compound; space group; system; theory; remark; highest-frequency Γ mode without LO–TO splitting [cm⁻¹]; lab value
Nb3Ru4Cu; I4/mmm; -; SevenNet-0 (machine-learned potential); without LO-TO splitting; 196; -
ordered Cd0.4Zn0.6Se0.4Te0.6; R3m; -; GGA-PBEsol; without LO-TO splitting; 226; -
CaMnRhP2; I-4m2; ε = +1% along [100], all other strain components zero; r²SCAN; without LO-TO splitting; 389; -
Cu2GaBS4; I-4; ε_[100] = +1.5%, uniaxial; r²SCAN; without LO-TO splitting; 599; -
BaBe2P2; I4/mmm; -; GGA-PBEsol; without LO-TO splitting; 565; -
Ag2HgZrS2TeSe; P1; -; GGA-PBEsol; without LO-TO splitting; 355; -
Ti5Zn; P4/mmm; -; PET-OMAD-S (machine-learned potential); "doubtful: it relaxed to a cell whose proportions differ from the given one's by over 8%; without LO-TO splitting"; 224; -
GdYIr3Ga; R3m; P = 4 GPa; GGA-PBEsol; without LO-TO splitting; 292; -
Sc2Te; I4/mmm; biaxial ε∥ = +1.5%, (001) plane; r²SCAN; without LO-TO splitting; 276; -
TiNbMoSi; P4mm; -; HSE; without LO-TO splitting; 314; -
ordered MoSn1.5Ge0.5; Fmm2; -; GGA-PBEsol; without LO-TO splitting; 244; -
CdZn4O5; I4/mmm; -; MACE-MPA-0 (machine-learned potential); without LO-TO splitting; 493; -
ordered In0.25Al0.75Sb0.5P0.5; P3m1; ε_[1-100] = +1.5%, uniaxial; r²SCAN; without LO-TO splitting; 435; -
gallium orthoarsenate (GaAsO4); C2221; -; PET-OMAD-S (machine-learned potential); without LO-TO splitting; 913; -
iron monoboride (FeB); Cmcm; applied [100]–[001] shear of +6.75%; HSE12s; "doubtful; without LO-TO splitting"; 969; -
MgGeO3; P21/m; -; HSE06+D3; without LO-TO splitting; 887; MgGeO3 (R-3): highest zone-centre phonon 722 cm⁻¹ (powder, Raman and infrared spectroscopy)